Simulation summary

Formula & Symmetry & Case & Method & Remark & Result & experimental value \\
\hline
AlTi4N3 & P63/mmc & (10-12) surface & r2SCAN meta-GGA & - & work function φ 3.3 eV & - \\
YCu4P3 & P4/nmm & - & r2SCAN meta-GGA & - & majority-minus-minority spin polarisation of the current 0.00 %; smallest principal value of the plasma frequency tensor 2.66 eV; maximum plasma frequency over all directions 3.08 eV; bulk resistivity times mean free path, ρ$_{0λ}$ 34.6 10⁻¹⁶ Ω m²; ρλ along the best axis 32.6 10⁻¹⁶ Ω m²; worst-axis ρλ product 39.5 10⁻¹⁶ Ω m² & - \\
Cd$_4$Er & Imma, no. 74 & - & r2SCAN meta-GGA & - & cell volume per atom 23 Å^3/atom & - \\
Ca$_3$AsP$_2$ & P$\bar{6}$2m, no. 189 & - & HSE06+D3 & - & net magnetization 0.0 μB per atom & - \\
KGaTe & Imma & - & HSE06 hybrid DFT & - & ρ 3.42 g/cm^3 & - \\
Bi$_3$AgO$_6$ & P2/m, no. 10 & (10$\bar{1}$) face & r2SCAN meta-GGA & may be polar & surface energy γ 0.7 J m-2 & - \\
Ca3Au & Pnma & - & r2SCAN meta-GGA & - & cell volume per atom 33 Å^3/atom & volume = 33.03 Å³/atom (diffraction) \\
AlSe & R3m, no. 160 & - & HSE06+D3 & - & net magnetization 0.0 μB per atom & - \\
zircon-type LuVO4 & I41/amd & - & r2SCAN meta-GGA & - & E$_{form}$ -3.2 eV/atom & - \\
BiNaS$_2$ & R$\bar{3}$m, no. 166 & - & r²SCAN+rVV10 & - & cell volume per atom 23 Å^3/atom & - \\
AlCu$_2$BSe$_4$ & I$\bar{4}$, no. 82 & - & HSE06 hybrid DFT & - & calculated smallest direct band-gap energy E$_g$,dir 2.64 eV; calculated electronic band gap E$_g$ with SOC included 2.59 eV & - \\
In$_3$BiTe$_2$ & P3m1, no. 156 & - & r²SCAN+rVV10 & - & ρ 6.12 g/cm^3; ΔE vs. competing phases 48 meV/atom; cohesive energy 2.84 eV/atom & - \\
Sc2Ti2O7 & Fd-3m & (331) surface & r2SCAN meta-GGA & perhaps lowered by a distortion & surface energy γ 1.0 J m-2 & - \\
BaHgS2 & Pmc21 & - & r²SCAN+rVV10 & - & E$_{form}$ -1.4 eV/atom & - \\
Ni3Sn-type Ni$_3$Zr & - & - & r²SCAN, intrinsic part, bands filled at 300 K & - & r²SCAN intrinsic SHC for a spin current polarized along its flow direction 152 ħ/e S/cm; r2SCAN SHC 290 ħ/e S/cm & - \\
ZnMg$_2$S$_3$ & Cc, no. 9 & - & r²SCAN+rVV10 & - & ρ 2.71 g/cm^3; ΔE vs. competing phases 50 meV/atom; cohesive energy 3.83 eV/atom & - \\
BaSr2Au2 & P21/m & - & r2SCAN meta-GGA & - & bulk modulus 28 GPa & - \\
Nb$_2$Ca$_2$O$_7$ & P$\bar{1}$, no. 2 & - & r2SCAN meta-GGA & - & highest principal lattice thermal conductivity (LTC) at 300 K from an r2SCAN phonon BTE calculation 3.02 W/(m·K) & - \\
CsTlO2 & R-3m & - & r²SCAN+rVV10 & - & net magnetization 0.0 μB per atom & - \\
Sn$_2$IrTh$_6$ & P$\bar{6}$2m, no. 189 & - & r2SCAN meta-GGA & - & cell volume per atom 29 Å^3/atom & - \\
Rh$_3$Ge$_5$ & P2$_1$/c, no. 14 & - & Boltzmann equation in r²SCAN & - & wave-like tunneling fraction of the lattice thermal conductivity at 300 K from the Boltzmann transport equation with r2SCAN 25.77 %; mean relative spectral width of the phonon modes at 300 K from Boltzmann transport theory at the r²SCAN level 1.76 % & - \\
LiI & P6$_3$/mmc, no. 194 & - & r²SCAN+rVV10 & - & calculated smallest direct band-gap energy E$_g$,dir 5.19 eV & LiI (rock salt, Fm-3m): band gap = 6.1 eV (mostly low-temperature values) \\
LaCrSbO6 & Cc & - & r²SCAN+U & without scattering by spins & κ$_{ph}$,a (300 K, r2SCAN+U BTE) 4.91 W/(m·K); κ$_{lat}$,b (300 K, BTE, r²SCAN+U) 4.63 W/(m·K); lattice thermal conductivity along the c axis at 300 K (BTE, r2SCAN+U) 3.98 W/(m·K); lattice thermal conductivity along the most conductive direction at 300 K (BTE, r2SCAN+U) 4.91 W/(m·K); directionally averaged isotopically pure lattice thermal conductivity κ$_{lat}$ at 300 K from the Boltzmann transport equation with r²SCAN+U 4.52 W/(m·K) & - \\
RuMg$_2$Si & P6$_3$/mmc, no. 194 & - & r²SCAN+rVV10 & - & cell volume per atom 17 Å^3/atom & - \\